Simulation summary

compound; symmetry; functional; calculated Eg [eV]; lab value
CaThNb2O8; C2; r2SCAN meta-GGA; 4.2; -
Na2LiSbSe3; P213; HSE06 hybrid DFT; 2.7; -
Bi2Te; P4/nmm; HSE06 hybrid DFT; 0.0; -
NaWO2N; P212121; r2SCAN+rVV10; 1.1; -
antifluorite rubidium oxide; Fm-3m; HSE06 hybrid DFT; 2.7; -
BaHg2O2; C2/m; G0W0 with spin-orbit coupling; 3.0; -
AcBiBr; Cmcm; r2SCAN+rVV10; 0.0; -
LiGaN; P-3m1; HSE06 hybrid DFT; 2.3; -
BeGe2F6; C2; HSE06 hybrid DFT; 5.7; -
BaY2Si2O7F2; P-1; r2SCAN+rVV10; 5.9; -
chalcopyrite copper indium telluride; -; HSE06 hybrid DFT; 1.0; band gap 0.95 eV
CaAg2SnPo4; I-42m; r2SCAN+rVV10; 0.2; -